rhombohedral CdZn4Se2Te3 (space group R3m, No. 160) | optB88-vdW | conduction-band effective mass: 0.06 m_0
monoclinic CaLaRhPd (space group C2, No. 5) | PET-OMat-S (machine-learned potential) | cell volume per atom: 23.9 Å³ per atom
rhombohedral YTiN2 (space group R-3m, No. 166) | GGA-PBEsol | incompressibility: 225 GPa
orthorhombic Mg5Cu3 (space group Cmmm, No. 65) | rev-vdW-DF2 (remark: doubtful: it includes the strain energy of another functional's geometry) | formation enthalpy: -0.04 eV per atom
rhombohedral Sr3GeN3 (space group R-3, No. 148) | r²SCAN | hole eff. mass (directional harmonic avg.): 0.953 m_0
cubic CdO (space group Fm-3m, No. 225), biaxial ε_∥ = +0.8%, (001) plane | HSE | lowest zone-centre optic mode frequency (negative when imaginary): 225.9 cm^-1
Cs4Au2PBi (space group Amm2) | GGA-PBEsol | incompressibility: 16 GPa
tetragonal Be2Mg2SeTe3 (space group P-4m2, No. 115) | vdW-DF3-opt1 | formation enthalpy: -0.67 eV per atom
WCoPt (space group Imm2), +2% uniaxial strain along [010] | HSE | DOS within ~0.2 eV of E_F: 0.456 states/eV per atom | ⟨v_F⟩: 6.728 10⁵ m/s | strain energy: 4.208 meV/atom | σ_uniaxial (tensile > 0): 5.057 GPa
tetragonal Sc2HfIn3 (space group P4/mmm, No. 123) | LDA | cell volume per atom: 20.4 Å³ per atom
orthorhombic Cu2HgGeSe2Te2 (space group Fmm2, No. 42) | LDA | cell volume per atom: 24.9 Å³ per atom
monoclinic Ti4Co7Ni (space group P2/m, No. 10), at p = 10 GPa | HSE03 | DOS within ~0.4 eV of E_F: 0.937 states/eV per atom
monoclinic Li2SnPbSe3 (space group Cm, No. 8) | PET-OMAD-S (machine-learned potential) | formation enthalpy: -0.78 eV per atom
tetragonal SrAu2P (space group I-4m2, No. 119) | LDA (remark: doubtful: it includes the strain energy of another functional's geometry) | formation enthalpy: -0.67 eV per atom
orthorhombic RbLiBr2 (space group Immm, No. 71), -1.5% axial strain in the [100] direction | MACE-MPA-0 (machine-learned potential) | cell volume per atom: 33.0 Å³ per atom; vs lab value: unstrained RbLiBr2 (Cmcm): volume 31.56 Å³/atom (diffraction)
pyrite-type MgO2 | PBEsol+D3(BJ) (remark: without LO-TO splitting) | highest Γ-point phonon frequency: 914 cm^-1
Fe2Ni3Pt (space group P4/mmm) | MS-PBEl | magnetization M: 1.31 μB per atom
monoclinic Rb2NaTlI4 (space group P2/m, No. 10) | LDA (remark: without LO-TO splitting) | highest Γ-point phonon frequency: 121 cm^-1
orthorhombic LiInF4 (space group Cmmm, No. 65) | HSE12 | calculated E_gap: 7.16 eV
orthorhombic ScInZr2C4 (space group Cmmm, No. 65) | rMS-RPBEl | formation enthalpy: -0.07 eV per atom
trigonal BaY (space group P-3m1, No. 164) | HSE | cell volume per atom: 44.6 Å³ per atom
monoclinic Sr2CaPbTe4 (space group P2/m, No. 10), +0.5% axial strain in the [001] direction | r²SCAN | maximum distance from Pb to its first-shell neighbors: 3.281 Å | average lateral strain: -0.145 %
tetragonal BaZn2Ge2 (space group I4/mmm, No. 139) | HISS+SOC | cell volume per atom: 21.5 Å³ per atom
orthorhombic CaZnSSe (space group Pmm2, No. 25) | PET-OMat-S (machine-learned potential) (remark: without LO-TO splitting) | highest Γ-point phonon frequency: 275 cm^-1